Calculated properties

We ran r2SCAN on Li6Si2O7 (P-421m) and found that its nearest neighbours (Si–O) is 1.61 Å and its nearest neighbours (Li–O) is 1.91 Å.

As measured, SrSnP (P4/nmm) has an electron–phonon coupling constant of 0.55 (tetragonal CaGaN type, single crystal, by McMillan's formula, heat capacity with inverted McMillan formula). We ran r2SCAN on SrSnP (P4/nmm) and found that its plasma energy is 4.1 eV, its root mean square Fermi speed is 0.80 ×10⁶ m/s, its states of both spins at Fermi level is 0.29 per eV per atom, its electron phonon coupling lambda is 0.59, its transport electron phonon coupling is 0.69 and its phonon energy below which half of the transport coupling lies is 8.3 meV.

When CaLa4Si3O13 (P63) (calculated at 600 K) is calculated with r2SCAN, the lattice thermal conductivity is 1.3 W/(m K), the isotopically pure lattice thermal conductivity is 1.3 W/(m K), the lattice thermal conductivity in 100 nm grains is 1.2 W/(m K), the lattice thermal diffusivity is 0.49 mm²/s, the isochoric heat capacity is 2.73 MJ/(m³ K) and the heat capacity weighted anharmonic linewidth percent of frequency is 5.9.

When mobile electrons in Zr3WN6 (Cmc21) is calculated with HSE06 with spin–orbit coupling, the highest power factor over relaxation time (300 K) is 9.1 ×10¹⁰ W/(m K² s), the highest power factor over relaxation time (600 K) is 25 ×10¹⁰ W/(m K² s) and the highest power factor over relaxation time (900 K) is 37 ×10¹⁰ W/(m K² s).